DFT (LDA) gives ZnMg₅O₆(100) (C2/m, No. 12) (12.8 Å film) an EA of 2.34 eV.
PBE+D3(BJ) gives a sheet of MoAsBr (R3m) (1 layer) an average nearest-neighbour interatomic distance of 2.585 Å, a thickness excluding van der Waals radii of 3.554 Å and a unit cell dimension a of 3.255 Å.
PBE0@PBE gives InGaSe2 (R3m) (under -1.6% of biaxial strain in the (0001) plane (on the ordered crystal's own axes)) a calculated maximum bandgap in the neighbourhood of the Fermi energy of 2.023 eV and a calculated energy separation between the highest filled and lowest empty states of 2.023 eV.
DFT-r2SCAN gives Mo₂TiS₄(010) (C2/m, No. 12) (6.3 Å film) a density of states within about 0.2 eV of the Fermi energy of 0.800 states/eV per atom.
DFT-PBEsol predicts that WC-type molybdenum monophosphide(11-20) (9.6 Å film) has a density of states within about 0.2 eV of the Fermi energy of 0.898 states/eV per atom.
DFT-PBEsol gives CuAl₂(10-10) (P-3m1, No. 164) (9.8 Å film) an average nearest-neighbour interatomic distance of 2.484 Å, a height difference between the highest and lowest nuclei in the film of 8.668 Å and a shortest interatomic distance d_min of 2.455 Å.
DFT (LDA) predicts that Al₂GaScP₄(110) (P4/mmm, No. 123) (7.7 Å film) has a calculated energy gap of 0.00 eV.
DFT-PBE gives Al₂CuRu(110) (P4/mmm, No. 123) (4.3 Å film) a density of states within about 0.2 eV of the Fermi energy of 0.594 states/eV per atom.
DFT-PBE predicts that C49 zirconium disilicide(001) (9.2 Å film) has an E_vac − E_F of 4.30 eV. As measured, ZrSi2 (Cmcm) has a work function of 3.9 eV.
DFT-PBEsol gives body-centered tetragonal indium metal an atomic volume of 25.4 A^3/atom. In the lab, In (I4/mmm) shows a volume of 26.02 Å³/atom (diffraction).
optB88-vdW predicts that a nanosheet of MoTaS₄ (Pm, No. 6) (2 layers) has an E_vac − E_F of 6.23 eV.
BLYP gives NaTl-type CdLi(111) (11.5 Å film) (remark: doubtful: it includes the strain energy of another functional's geometry) a γ_surf of 0.75 J/m^2.